DFT results

In experiments on TiSi2 (Fddd), a = 4.8, b = 8.268, c = 8.552 Å (diffraction, on the paper's own axes) and the density is 4.12 g/cm³ (X-ray density). Calculations on C54-TiSi2 with GGA-PBEsol yield an a of 4.768 angstrom, a b-axis length of 8.192 angstrom, a unit-cell parameter c of 8.508 angstrom, a crystallographic density D_x of 4.158 g/cc, a mean nearest-neighbor separation of 2.526 angstrom and a separation of the closest pair of atoms of 2.520 angstrom.
When CdO (Fm-3m) is measured, the density is 8 g/cm³. With GGA-PBEsol, we obtain for CdO in P42/mnm an a of 6.118 angstrom, a unit-cell parameter c of 3.640 angstrom, a crystallographic density D_x of 6.260 g/cc, a mean nearest-neighbor separation of 2.166 angstrom and a separation of the closest pair of atoms of 2.166 angstrom.